DFT results

## ZnPbPAs [P3m1], at the lattice parameters of ZnSnPAs
DFT-PBEsol results
Voigt–Reuss–Hill shear modulus: 23.35 GPa
Young's modulus E in the Hill approximation: 62.91 GPa
elastic constant C11: 115.1 GPa
elastic constant C12: 55.02 GPa
elastic constant C13: 35.97 GPa
elastic constant C33: 134.1 GPa

## CdGa2O4 [R3m], +3% shear strain between [1-100] and [0001]
DFT-PBEsol results
strain energy: 0.001 meV/atom
shearing stress: 0.218 GPa

## marcasite FeTe2 [Pnnm], -1% uniaxial strain along [010]
DFT-PBE results
atomic volume: 21.2 Å3/atom
observed: unstrained FeTe2 (Pnnm): volume 21.44 Å³/atom (diffraction)

## FePd (iron palladium) [R-3m]
DFT-PBEsol results
formation energy from the elements: 0.05 eV atom⁻¹

## ZnAl4 [Ccce]
LDA (VWN) results
remark: doubtful: the k-mesh, or the interpolation on it, may be too coarse
DOS within ~0.2 eV of E_F: 0.380 states/eV per atom

## Ti2Ta2Ru5Al [Amm2], uniaxial strain ∥ [001]: +2%
DFT (r2SCAN) results
atomic volume: 14.9 Å3/atom

## CaSi2 (calcium disilicide) [Fm-3m]
SevenNet-0 (machine-learned potential) results
atomic volume: 24.2 Å3/atom
observed: CaSi2 (P-3m1): volume 22.25 Å³/atom (diffraction)

## Si4CGe3 [Amm2], uniaxial strain ∥ [100]: +3%
PET-OMAD-S (machine-learned potential) results
strain energy: 6.342 meV/atom
σ_uniaxial (tensile > 0): 3.631 GPa

## Al3InN4 [I4/mmm], -1.2% uniaxial strain along [001]
SevenNet-l3i5 (machine-learned potential) results
atomic volume: 9.7 Å3/atom

## InGa5P2As4 [Pm]
DFT (LDA) results
computed bandgap: 0.44 eV

## TiMo3CN3 [P3m1], -2.25% biaxial strain in the (11-20) plane, other dimensions held
DFT (r2SCAN) results
computed bandgap: 0.00 eV

## InGa3N4 [Amm2], -1.5% biaxial strain parallel to (010), zero out-of-plane strain
DFT-PBE results
hole effective mass (harmonic mean over directions): 0.271 mₑ
strain energy: 7.115 meV/atom
mean in-plane stress (negative in compression): -5.929 GPa

## wurtzite-derived zinc silicon nitride
SevenNet-0 (machine-learned potential) results
atomic volume: 10.6 Å3/atom

## YSc4N5 [I4/m]
DFT-PBEsol results
remark: doubtful
Voigt–Reuss–Hill shear modulus: 152.1 GPa
Young's modulus E in the Hill approximation: 364.1 GPa
elastic constant C11: 404.8 GPa
elastic constant C12: 99.69 GPa
elastic constant C13: 99.30 GPa
elastic constant C33: 393.9 GPa

## FePt [Pm-3m]
DFT-PBE results
remark: not the ground state
DOS within ~0.2 eV of E_F: 1.339 states/eV per atom
mean magnitude of the group velocity on the Fermi surface: 3.160 10⁵ m/s
spin polarization near the Fermi level: -81.86 %
maximum local spin moment: 3.021 μ_B
observed: FePt (CuAuI type, P4/mmm): ordered moment 2.8 μB (for Fe, 300 K, atomically ordered)

## B2TaNbO8 [I-4m2], uniaxially strained by +2% along [110], zero transverse strain
DFT (LDA) results
computed lowest direct band-gap energy E_dir: 2.971 eV

## Ti2CN [P4/mmm], 4 GPa
DFT-PBEsol results
a: 2.989 angstrom
cell length c: 4.232 angstrom
crystallographic density D_x: 5.348 g/cc
mean distance to the closest neighbouring atom: 2.113 angstrom
shortest N–neighbor distance in the first coordination shell: 2.113 angstrom
longest N bond length in the first coordination shell: 2.116 angstrom

## WSeTe, two-dimensional (2D) nanosheet
hybrid DFT (HSE06) results
computed bandgap: 1.97 eV

## PtIn2 [I4/mcm]
DFT-PBE results
DOS within ~0.2 eV of E_F: 0.382 states/eV per atom
Voigt–Reuss–Hill shear modulus: 32.47 GPa
Young's modulus E in the Hill approximation: 87.01 GPa
elastic constant C11: 132.4 GPa
elastic constant C12: 74.68 GPa
elastic constant C13: 56.59 GPa

## PtNi3Si4 [Pm]
MS2 results
remark: doubtful: it includes the strain energy of another functional's geometry
formation energy from the elements: -0.40 eV atom⁻¹

## Cd3Ag2Cu7 [P-4m2]
AM05 results
remark: doubtful: it includes the strain energy of another functional's geometry
formation energy from the elements: 0.07 eV atom⁻¹

## SnSiO4 [P-3m1]
DFT-PBE results
lowest optical phonon frequency at Γ (imaginary shown as negative): -236.8 1/cm

## TaWCo6 [P-6m2]
DFT-PBEsol results
a: 5.071 angstrom
cell length c: 4.069 angstrom
crystallographic density D_x: 13.16 g/cc
mean distance to the closest neighbouring atom: 2.455 angstrom
shortest Co–neighbor distance in the first coordination shell: 2.404 angstrom
longest Co bond length in the first coordination shell: 2.667 angstrom

## Y2ScInN4 [P2/m]
DFT-PBE results
computed lowest direct band-gap energy E_dir: 0.813 eV

## HfSnTe4 [Imma]
PET-OMAD-S (machine-learned potential) results
bulk modulus B: 26 GPa

## Ba2TiRuO6 [Fm-3m]
DFT (r2SCAN) results
DOS at the Fermi level: 0.217 states/eV per atom
spin polarization near the Fermi level: -100 %
maximum local spin moment: 1.127 μ_B

## Cd4Al6O12S [I-43m], uniaxially strained by -3% along [111], zero transverse strain
DFT-PBE results
mean distance to the closest neighbouring atom: 1.870 angstrom
shortest O–neighbor distance in the first coordination shell: 1.757 angstrom
longest O bond length in the first coordination shell: 1.765 angstrom

## WCo7 [Pmm2], biaxial ε_∥ = +1.5%, (100) plane
DFT-PBE results
DOS within ~0.2 eV of E_F: 1.117 states/eV per atom
spin polarization near the Fermi level: -35.93 %
maximum local spin moment: 1.654 μ_B
mean in-plane stress (negative in compression): 5.388 GPa

## RbLiTa2O6 [Amm2], -3% biaxial strain parallel to (001), zero out-of-plane strain
HSE06@PBE results
computed bandgap: 4.29 eV

## HfTiSe4, sheet, +4% uniaxial strain along a shortest lattice vector, other dimensions held
DFT-PBE results
E_vac − E_CBM: 5.31 eV

## In5GaN6 [Pmm2], +3% biaxial strain in the (001) plane
DFT-PBE results
strain energy: 11.28 meV/atom
mean in-plane stress (negative in compression): 3.838 GPa

## Ga3Te2S [P-3m1], P3m1 ordered phase, 17% dissimilar pairs
DFT (r2SCAN) results
formation energy from the elements: -0.25 eV atom⁻¹